Computed values

formula  symmetry  observed  method  computed band gap [eV]
paraelectric LiNbO3  R-3c  LiNbO3 (ferroelectric, congruent, R3c): optical gap 3.94 eV (UV-VIS absorption)  r2SCANh  3.79
rhombohedral Sn6H12N3OP  R3m, rhombohedral  -  HSE06+D3  3.35